Simulation summary

[MACE-MPA-0 (machine-learned potential)] orthorhombic Mo2Nb3Rh [No. 65] (remark: without LO-TO splitting): top zone-centre optical mode = 246 cm^-1
[vdW-DF-cx] tetragonal BaCu2S2 [No. 139], +0.75% [110] uniaxial strain (remark: without LO-TO splitting): top zone-centre optical mode = 296 cm^-1
[r2SCAN] hexagonal CHfTi2 [No. 194] (remark: without LO-TO splitting): top zone-centre optical mode = 605 cm^-1
[PET-OMat-S (machine-learned potential)] rhombohedral Ga4In3N7 [No. 160] (remark: without LO-TO splitting): top zone-centre optical mode = 562 cm^-1
[PBEsol] orthorhombic BiLa2O4Te2Y [No. 38] (remark: without LO-TO splitting): top zone-centre optical mode = 525 cm^-1
[PET-OMat-S (machine-learned potential)] Na2ZnCdAs2 [P-4m2] (remark: without LO-TO splitting): top zone-centre optical mode = 183 cm^-1
[r2SCAN] rhombohedral AlCo3Ti2 [No. 166] (remark: without LO-TO splitting): top zone-centre optical mode = 524 cm^-1
[HISS] cubic NiTa [No. 221] (remark: without LO-TO splitting): top zone-centre optical mode = 32 cm^-1
[HSE06] Sc3PdNi2 [P4/mmm] (remark: without LO-TO splitting): top zone-centre optical mode = 286 cm^-1
[r2SCAN] orthorhombic MnPdY [No. 51] (remark: not the ground state; doubtful; without LO-TO splitting): top zone-centre optical mode = 405 cm^-1
[HSE06] monoclinic Al2GaMg2 [No. 10] (remark: without LO-TO splitting): top zone-centre optical mode = 354 cm^-1
[r2SCAN] orthorhombic In2N5Sc3 [No. 71], ε_biax = -1.5% in the (100) plane (remark: without LO-TO splitting): top zone-centre optical mode = 623 cm^-1
[rVV10] rhombohedral carbon oxysulfide [No. 160] (remark: without LO-TO splitting): top zone-centre optical mode = 1963 cm^-1; vs measured: COS (R3m): highest zone-centre phonon 2004 cm⁻¹ (film, 65 K, infrared transmission at normal incidence)
[PBEsol] trigonal Pb2SrTe3 [No. 164] (remark: without LO-TO splitting): top zone-centre optical mode = 136 cm^-1
[MACE-MPA-0 (machine-learned potential)] tetragonal Mn2P2Y [No. 139] (remark: without LO-TO splitting): top zone-centre optical mode = 311 cm^-1
[r²SCAN+D3(BJ)] triclinic C7H7N5O2S [No. 2] (remark: without LO-TO splitting): top zone-centre optical mode = 3592 cm^-1
[MACE-MPA-0 (machine-learned potential)] CsKOsO4 [I-4] (remark: without LO-TO splitting): top zone-centre optical mode = 859 cm^-1
[PET-MAD-S 1.6 (machine-learned potential)] orthorhombic BeCaP2Sr [No. 36] (remark: without LO-TO splitting): top zone-centre optical mode = 450 cm^-1
[r2SCAN] tetragonal Cd2GaLiSe4 [No. 82] (remark: without LO-TO splitting): top zone-centre optical mode = 355 cm^-1
[HSE06] tetragonal AgGe2Zr [No. 129] (remark: without LO-TO splitting): top zone-centre optical mode = 224 cm^-1
[PBEsol] MgPd5Al2 [I4/mmm] (remark: without LO-TO splitting): top zone-centre optical mode = 348 cm^-1
[PET-OMat-S (machine-learned potential)] cubic HfMo2 [No. 227] (remark: without LO-TO splitting): top zone-centre optical mode = 340 cm^-1
[SevenNet-0 (machine-learned potential)] rhombohedral S3SeSn7Te3 [No. 160] (remark: without LO-TO splitting): top zone-centre optical mode = 203 cm^-1
[r2SCAN] monoclinic Hg2SSeTl4 [No. 10] (remark: without LO-TO splitting): top zone-centre optical mode = 160 cm^-1